DFT results

PBE gives a substitutional titanium impurity at the vanadium site (Ti_V) in thortveitite-type Mn2V2O7 (16.7% Ti-doped) a length of lattice vector a of 6.401 Å, a unit-cell edge length b of 8.721 Å, a length of lattice vector c of 5.084 Å, an average nearest-neighbor distance at the 4-coordinate dopant site of 1.854 Å and a per-atom volume change ΔV/V0 of -0.277 %.
PBEsol gives Zn substituting for Ga in Cu2GaScO4 (P-3m1) (1 in 4) a length of lattice vector a of 3.107 Å, a length of lattice vector c of 11.36 Å, an average nearest-neighbor distance at the 6-coordinate dopant site of 2.117 Å and a per-atom volume change ΔV/V0 of 0.747 %.
PBEsol gives a substitutional iron impurity at the copper site (Fe_Cu) in rhombohedral CuAl (No. 166) (1-in-16 replacement) a length of lattice vector a of 2.740 Å, a length of lattice vector c of 12.21 Å, an average nearest-neighbor distance at the 12-coordinate dopant site of 2.645 Å and a per-atom volume change ΔV/V0 of -0.634 %.
PBE gives monoclinic Li6Hf2O7 (No. 15) a length of lattice vector a of 10.43 Å, a unit-cell edge length b of 5.980 Å, a length of lattice vector c of 10.18 Å and a β (conventional cell) of 100.4 degrees. When it is measured, a = 10.416, b = 5.968, c = 10.159 Å (powder X-ray diffraction, on the paper's own axes).
PBE gives rhombohedral YAlO3 (No. 146) a length of lattice vector a of 5.203 Å and a length of lattice vector c of 15.82 Å.
PBEsol gives Ni substituting for Li in AgLiTcCl6 (R3) (1 in 4) (remark: doubtful: the cells may be in different spin or electronic states, so their differences needn't come from the stated change) a length of lattice vector a of 6.233 Å, a length of lattice vector c of 17.66 Å and a per-atom volume change ΔV/V0 of 2.818 %.
r²SCAN gives cubic Zr3Ni3Sb4 (No. 220) a length of lattice vector a of 9.094 Å. In the lab, it shows a = 9.062 Å (295 K, diffraction).
PBEsol predicts that wurtzite MgO (P63mc) has a length of lattice vector a of 3.303 Å, a length of lattice vector c of 5.024 Å, a density of 2.820 g/cm3, an average nearest-neighbour interatomic distance of 1.976 Å and a separation of the closest pair of atoms of 1.976 Å. Experimentally, MgO (halite structure, Fm-3m) has a density of 3.581 g/cm³ (calculated from X-ray cell).
PBEsol gives monoclinic Ni3Se4 a length of lattice vector a of 11.69 Å, a unit-cell edge length b of 3.634 Å, a length of lattice vector c of 6.120 Å, a density of 7.309 g/cm3, an average nearest-neighbour interatomic distance of 2.390 Å and a β (conventional cell) of 120.7 degrees. Measurements on it find a = 12.15 Å (powder, diffraction, on the paper's own axes) and a density of 6.88 g/cm³ (wilkmanite).
LDA predicts that Bi substituting for Sn in Pb2SnSe3 (P-1) (1 in 4) has a length of lattice vector a of 4.225 Å, a unit-cell edge length b of 7.433 Å, a length of lattice vector c of 11.15 Å, an average nearest-neighbor distance at the 6-coordinate dopant site of 2.954 Å and a per-atom volume change ΔV/V0 of 1.148 %.
PBE gives Ta2O5 (Cmmm) a length of lattice vector a of 3.871 Å, a unit-cell edge length b of 13.15 Å and a length of lattice vector c of 3.891 Å.
PBE predicts that S substituting for N (site 2 of 4) in MoWN2 (P3m1) (1 in 16) has a length of lattice vector a of 2.886 Å, a length of lattice vector c of 11.61 Å, an average nearest-neighbor distance at the 6-coordinate dopant site of 2.321 Å and a per-atom volume change ΔV/V0 of 2.835 %.
PBEsol predicts that monoclinic Ge3Sn3N8 (No. 6) has a length of lattice vector a of 8.395 Å, a unit-cell edge length b of 3.248 Å and a length of lattice vector c of 8.423 Å.
PBE+D3(BJ) predicts that Tl2Ga2SSe3 (P3m1) has a length of lattice vector a of 3.912 Å and a length of lattice vector c of 16.20 Å.
rVV10 gives MoWTe4 (C2/m) a length of lattice vector a of 29.14 Å, a unit-cell edge length b of 3.599 Å and a length of lattice vector c of 6.234 Å.
PBEsol predicts that Zn substituting for In (5-fold site) in gamma-In2Se3 (P61) (1 in 12) has a length of lattice vector a of 7.117 Å, a length of lattice vector c of 18.88 Å and a per-atom volume change ΔV/V0 of -3.621 %.